PBEsol predicts that In4AlP4Bi [Imm2] has a Debye temperature from elastic constants of 237.6 K. r2SCAN predicts that K2Al2P2S [C2/m, no. 12] has an avg. NN distance at the K site (2 neighbors) of 3.115 Å. AM05 gives rhombohedral KNbO3 [R3m, no. 160] (ε = +1.5% along [1-100], all other strain components zero) an energy relative to the unstrained structure of 1.626 meV atom⁻¹ and a σ (uniaxial, tension positive) of 3.055 GPa. r²SCAN+D3(BJ) predicts that 3R-MoSe2 [R3m] (-2.4% uniaxial strain along [0001]) (remark: without LO-TO splitting) has a maximum zone-center phonon frequency (no LO-TO splitting) of 354 1/cm. In experiments on MoSe2 (2H, P63/mmc), the highest zone-centre phonon is 353 cm⁻¹ (few layers, film, 2 layers, 300 K, confocal Raman).